Computed values

r²SCAN+rVV10 gives β-Ni(OH)₂ a largest atom-resolved magnetic moment of 1.68 Bohr magnetons, a magnetisation μ0M of 0.00 T and a min(E_non-FM) − EFM of -2.3 meV per magnetic atom. Experiment gives it an ordered moment of 2 μB (beta, brucite type, powder, for Ni, neutron diffraction).
r2SCAN predicts that Ba₂MnSb₂O [I4̄m2, No. 119] has a largest atom-resolved magnetic moment of 4.15 Bohr magnetons, a magnetisation μ0M of 0.00 T, an absolute spin polarisation at the Fermi level of 48 % and a min(E_non-FM) − EFM of -328 meV per magnetic atom.
r2SCAN gives Ca(O₂)₂ [I4/mcm, No. 140] a largest atom-resolved magnetic moment of 0.27 Bohr magnetons, a magnetisation μ0M of 0.00 T and a min(E_non-FM) − EFM of -13 meV per magnetic atom.
r²SCAN+rVV10 gives La2AuI2 [R-3m] a largest atom-resolved magnetic moment of 0.11 Bohr magnetons, a magnetisation μ0M of 0.05 T, an absolute spin polarisation at the Fermi level of 34 % and a min(E_non-FM) − EFM of 11 meV per magnetic atom.
r²SCAN+U predicts that FeSbO₄ [P2/c, No. 13] has a largest atom-resolved magnetic moment of 3.99 Bohr magnetons, a magnetisation μ0M of 0.00 T and a min(E_non-FM) − EFM of -19 meV per magnetic atom.
r2SCAN predicts that Na₃BaMnO₅ [P1, No. 1] has a largest atom-resolved magnetic moment of 1.63 Bohr magnetons, a magnetisation μ0M of 0.00 T and a min(E_non-FM) − EFM of -2.2 meV per magnetic atom.
r²SCAN+rVV10 predicts that Rb₃MoBr₆ [R3̄c, No. 167] has a largest atom-resolved magnetic moment of 2.20 Bohr magnetons, a magnetisation μ0M of 0.00 T and a min(E_non-FM) − EFM of -2 meV per magnetic atom.
r²SCAN+rVV10 gives La₃I₅ [C2/m, No. 12] a largest atom-resolved magnetic moment of 0.13 Bohr magnetons, a magnetisation μ0M of 0.02 T and an absolute spin polarisation at the Fermi level of 22 %.